Simulation summary

LDA gives In6Te7Se in R3m, #160 (distant pair) (remark: doubtful: it includes the strain energy of another functional's geometry) a pair interaction energy (negative = attractive) of -0.024 eV.

PBE+rVV10L gives BeGeAs2 in R3m, #160 (remark: doubtful: it includes the strain energy of another functional's geometry) a formation energy of -0.1 eV per atom.

r2SCAN gives the point defect In_{Al}× in InGaAl2Sb4 in I-42m, #121 (32-atom cell, chemical potentials of the pure elements) a formation energy E_f of 0.1 eV.

PBE predicts that the point defect Pb_{Li} in lithium nickel vanadate (LiNiVO4) in Cmcm, #63 (substitution level 1/4) has an a-axis length of 5.669 Å, a b-axis lattice constant of 8.769 Å, a c of 6.491 Å, a ⟨d_NN⟩ (dopant site, 4-fold coordination) of 2.400 Å and a relative change in mean atomic volume of 8.022 %.

MACE-MPA-0 (machine-learned potential) predicts that the (100) surface of Ni2B in I4/mcm (7.5 Å film) has a surface energy σ of 3.4 J/m^2.

rev-vdW-DF2 gives a neutral Nb-on-Mo antisite (site 1 of 2) in NbWMo2S8 in Pmm2 (24-atom cell) (remark: doubtful) a N(E) within ~0.4 eV of E_F of 0.368 states/eV per atom.

PBEsol gives the point defect Vac_{O}× (site 4 of 4) in BST 50/50 (BaSrTi2O6) in P4mm, #99 (30-atom cell, chemical potentials of the pure elements) a formation energy E_f of 5.3 eV.

PBEsol gives Mg2HfSnO6 in R3, #146 a second-order elastic constant C44 of 98.45 GPa, a highest zone-center phonon frequency of the computed cell of 720.6 1/cm, a Poisson's ratio (Voigt–Reuss–Hill average) of 0.268, a polycrystalline longitudinal elastic wave velocity v_l of 6.711 km/s, a polycrystalline shear wave velocity of 3.780 km/s and a Debye temperature (elastic) of 559.1 K.

LDA gives an isolated sheet of ZrTiSe3Te in Pm, #6 (thickness of 2 layers) (remark: doubtful) a N(E) within ~0.2 eV of E_F of 0.260 states/eV per atom.

PBEsol predicts that chalcopyrite cadmium tin diarsenide in I-42d, #122 has a formation energy of -0.1 eV per atom. Experimentally, CdSnAs2 (I-42d) has a formation enthalpy of -60.7 kJ/mol.

PBE gives a neutral N vacancy (site 3 of 6) in InAl2N3 in P3m1 (36-atom cell, from the pure elements) (remark: doubtful: it includes the strain energy of another functional's geometry) a formation energy E_f of 0.3 eV.

MACE-MPA-0 (machine-learned potential) predicts that β-ruthenium tetraphosphide has an atomic volume of 16 Å3/atom. As measured, it has a volume of 15.44 Å³/atom (diffraction).